First-principles data

Within r²SCAN+D3(BJ), AgHg2InS4 (silver mercury indium sulfide) (space group I-42m) is found to have a theoretical width of the largest electronic gap close to EF of 0.246 eV and a theoretical electronic gap between occupied and empty levels of 0.246 eV.

Within mBJ, boron at the silicon position (site 3 of 7) in GeSi5 (space group Pmm2) (10% B substitution) is found to have a theoretical width of the largest electronic gap close to EF of 0.804 eV and a theoretical electronic gap between occupied and empty levels of 0.000 eV.

Within r2SCAN, a neutral fluorine-site vacancy (site 1 of 3) in KFeAgF6 (potassium iron silver fluoride) (space group C2) (supercell of 27 atoms) (remark: doubtful: two programs disagree under PBEsol) is found to have a theoretical width of the largest electronic gap close to EF of 1.240 eV.

Fluorine at the nitrogen position in pyrite-type GeN2 (6.25% F substitution) was studied in DD-PBE0+SOC, where its theoretical width of the largest electronic gap close to EF equals 3.469 eV and its theoretical electronic gap between occupied and empty levels equals 3.469 eV.

A neutral sulfur-site vacancy (site 2 of 5) in Hf4ZrS10 (hafnium zirconium sulfide) (space group P-3m1) (supercell of 60 atoms) was studied in HSE06+D3(BJ) (remark: doubtful: the moment doesn't fit the electron count, so bands are partly filled on this k-mesh), where its theoretical width of the largest electronic gap close to EF equals 0.671 eV, its theoretical electronic gap between occupied and empty levels equals 0.000 eV, its total spin moment per cell equals 1.498 μ_B and its highest spin moment of any atom equals 0.135 μ_B.

Within vdW-DF-cx, germanium at the magnesium position in calcium titanate-type MgAl2O4 (substituted fraction x = 1/6) is found to have a theoretical width of the largest electronic gap close to EF of 3.359 eV and a theoretical electronic gap between occupied and empty levels of 3.359 eV.

Ruthenium at the silicon position in chalcopyrite MgSiP2 (space group I-42d) (substituted fraction x = 1/10) was studied in GW (G₀W₀@PBE), where its theoretical width of the largest electronic gap close to EF equals 0.931 eV and its theoretical electronic gap between occupied and empty levels equals 0.931 eV. In the lab, undoped MgSiP2 (chalcopyrite, I-42d) shows a band gap of 2.34 eV (UV-vis-NIR transmittance).

Within PBEsol, RbAlS2 (rubidium aluminum sulfide) (space group C2) is found to have a theoretical width of the largest electronic gap close to EF of 3.266 eV and a theoretical electronic gap between occupied and empty levels of 3.266 eV.

Tellurium at the iodine position in ThPbI6 (thorium lead iodide) (space group P-31c) (substituted fraction x = 1/24) was studied in Hartree-Fock (remark: doubtful), where its theoretical width of the largest electronic gap close to EF equals 7.157 eV.

Within DD-RSH-CAM, iodine at the selenium position (site 5 of 5) in Zr2Sn3S5Se5 (space group P3m1) (substituted fraction x = 1/15) (remark: doubtful: the moment doesn't fit the electron count, so bands are partly filled on this k-mesh) is found to have a theoretical width of the largest electronic gap close to EF of 1.012 eV, a theoretical electronic gap between occupied and empty levels of 0.000 eV, a total spin moment per cell of 0.500 μ_B and a highest spin moment of any atom of 0.105 μ_B.

Carbon at the sulfur position (site 3 of 3) in hexagonal Ga2S3 (substituted fraction x = 1/18) was studied in HSE06, where its theoretical width of the largest electronic gap close to EF equals 2.631 eV, its theoretical electronic gap between occupied and empty levels equals 2.631 eV, its total spin moment per cell equals 2 μ_B and its highest spin moment of any atom equals 1.098 μ_B. When undoped Ga2S3 (monoclinic, Cc) is measured, the band gap is 3.05 eV (single crystal, 300 K, thermoreflectance).

Ti substituting for In in wurtzite InAs (space group P63mc) (1 in 18) was studied in HSE06+SOC, where its theoretical width of the largest electronic gap close to EF equals 0.538 eV. Experiment gives InAs (wurtzite, P63mc) a band gap of 0.48 eV (nanostructure, 10 K, polarized photocurrent spectroscopy).